First-principles data

Ru4NiAl3Ge2 (C2/m) by HSE12 → calculated bandgap energy 0.00 eV
SrZn2Ge2 (P4/nmm), (100)-oriented surface, 6.5 Å slab by HSE12s → calculated bandgap energy 0.00 eV [lab value: bulk SrZn2Ge2 (I4/mmm): band gap 0 eV (metallic, no gap)]
ordered RbNaCdTe0.5Se1.5 (Pm) by LDA → calculated bandgap energy 1.20 eV
Ca3Mg4Sc (P4/mmm) by HSE06 → calculated bandgap energy 0.00 eV